Computed values

B20 RuGe by PBE0 => computed energy gap 1.27 eV; vs experiment: band gap 0.15 eV (B20 cubic, ceramic, electrical resistivity)
cubic boron phosphide, r²SCAN-relaxed geometry by G₀W₀@r2SCAN => computed energy gap 2.19 eV; vs experiment: band gap 2.1 eV